In₃GaAsBi₃ (space group Pmm2, No. 25); GGA-PBEsol; N(E) within ~0.2 eV of EF: 0.124 states/eV per atom
PbSi₂N₄ (space group Cc, No. 9); PET-OMAD-S (machine-learned potential) (remark: without LO-TO splitting); highest Γ-point phonon frequency: 995 cm-1
Ni₂FeTeO₆ (space group R3, No. 146), (0001) biaxial strain, ε = +1%; GGA-PBE (remark: not the ground state); volume per atom: 11.1 Å3/atom
4H-SiC; GW (G0W0@PBE); calculated energy band gap: 3.07 eV [experiment: band gap 3.26 eV (4H, 300 K)]
Sb₂Sr₂CaFe₂O₈ (space group I4/mmm, No. 139); r2SCAN+rVV10 (remark: doubtful); volume per atom: 14.0 Å3/atom
MoWSe₄, 2D form; GGA-PBE; lowest zone-centre optic mode frequency (negative when imaginary): 100.1 cm-1
Sn₂ZrHfO₈ (space group P4̄m2, No. 115); MACE-MPA-0 (machine-learned potential); elastic tensor component C44: 15.96 GPa; Poisson's ratio (Hill): 0.403; longitudinal sound speed in the polycrystalline material: 5.668 km/s; S-wave velocity of the polycrystalline material: 2.287 km/s; Debye temperature from elastic constants: 316.6 K
Ge₃Si₅ (space group Cmm2, No. 35), uniaxial strain ∥ [010]: +0.8%; GGA-PBEsol (remark: without LO-TO splitting); highest Γ-point phonon frequency: 482 cm-1
Cu₃Te₂ (space group P4mm, No. 99), ε_biax = +4.5% in the (001) plane, all other strains zero; GGA-PBEsol; N(E) within ~0.2 eV of EF: 0.464 states/eV per atom; E_strain: 31.68 meV per atom; mean in-plane stress σ∥ (positive = tensile): 5.426 GPa
Mo₂GaLiO₈ (space group P1̄, No. 2), (010) biaxial strain, ε = -3.6%; GGA-PBEsol; total (electronic + ionic) dielectric constant: 11.2
Nb2CSi (space group R-3m); DFT-LDA; volume per atom: 13.8 Å3/atom
sodalite-type Al₆Ca₄O₁₃, ε_biax = -3% in the (001) plane, all other strains zero; PET-MAD-S 1.6 (machine-learned potential); E_strain: 19.45 meV per atom; mean in-plane stress σ∥ (positive = tensile): -7.443 GPa
hunchunite (PbAu₂), (110) biaxial strain, ε = +1.2%; r²SCAN; E_strain: 2.086 meV per atom; mean in-plane stress σ∥ (positive = tensile): 1.298 GPa
TlLa₂ (space group P6₃/mmc, No. 194); r²SCAN; N(E) within ~0.2 eV of EF: 1.424 states/eV per atom
MoW₂SnS₈ (space group P3m1, No. 156), uniaxial strain ∥ [112̄0]: -2%; r2SCAN+D3(BJ) (remark: doubtful: the gap is so narrow that the bands may be crossed or inverted); calculated energy band gap: 0.08 eV
YScIn2N4 (space group Pmmm); GGA-PBEsol; modulus of rigidity (Hill average): 113.3 GPa; Hill Young's modulus EH: 279.3 GPa; Poisson's ratio (Hill): 0.233; longitudinal sound speed in the polycrystalline material: 6.893 km/s; S-wave velocity of the polycrystalline material: 4.068 km/s; Debye temperature from elastic constants: 574.9 K
W₂Ta₅C₇ (space group R3̄m, No. 166), uniaxial strain ∥ [11̄00]: -1%; GGA-PBE; N(E) within ~0.4 eV of EF: 0.365 states/eV per atom; E_strain: 1.515 meV per atom; applied uniaxial stress (σ > 0 for tension): -4.469 GPa
Ga₄As₃Sb (space group Amm2, No. 38), lattice fixed to that of Ga₄P₃Sb; SevenNet-l3i5 (machine-learned potential); lowest zone-centre optic mode frequency (negative when imaginary): 42.67 cm-1
TiMnSrSe₄ (space group Imma, No. 74), (001) biaxial strain, ε = -3%; GGA-PBEsol; magnetic moment per atom: 0.71 Bohr magnetons per atom
wurtzite InN (space group P63mc), +2.4% uniaxial strain along [0001], other dimensions held; PBEsol+D3(BJ); E_strain: 5.883 meV per atom; applied uniaxial stress (σ > 0 for tension): 5.375 GPa
Ga₇InSe₈ (space group P3m1, No. 156); HSE06@PBE; calculated minimum vertical band gap: 1.305 eV
HgMgS₂ (space group P4/mmm, No. 123); PET-MAD-S 1.6 (machine-learned potential); elastic tensor component C44: 33.08 GPa
IrCo₃Si₈ (space group C2/m, No. 12); PET-OMat-S (machine-learned potential); bulk modulus: 163 GPa
PbSe, 2D form, uniaxially strained in-plane by +1%, normal to a shortest lattice vector, remaining dimensions unchanged; rVV10 (remark: doubtful); hole effective mass (harmonic mean over directions): 0.139 m₀
Co₅Ge₂Si₃ (space group P4/mmm, No. 123), (001) biaxial strain, ε = -0.5%; GGA-PBE; magnetic moment per atom: 0.29 Bohr magnetons per atom
MoWS₄ (space group Cm, No. 8); HSE06@PBE; calculated energy band gap: 1.45 eV [experiment: MoWS4 (alloy, P63/mmc): band gap 1.4 eV (photoluminescence at ambient conditions)]
MgNi3B2 (space group P6422); GGA-PBE; ΔEf: -0.39 eV per atom
TiBa₃O₅ (space group I4/mcm, No. 140), (110) biaxial strain, ε = -0.5%; GGA-PBE; calculated minimum vertical band gap: 2.777 eV
Cd₃MgSe₄ (space group Amm2, No. 38), under uniaxial strain of +3% in the [100] direction, other dimensions fixed; GGA-PBE; average electron effective mass: 0.08 m₀
GeSiO₄ (space group Cmmm, No. 65); r2SCAN+D3(BJ); ΔEf: -2.38 eV per atom
In5GaN6 (space group R3); rSCAN; calculated energy band gap: 0.30 eV
NiPtPdFe (space group Pmmm, No. 47); EAM (force field); volume per atom: 12.9 Å3/atom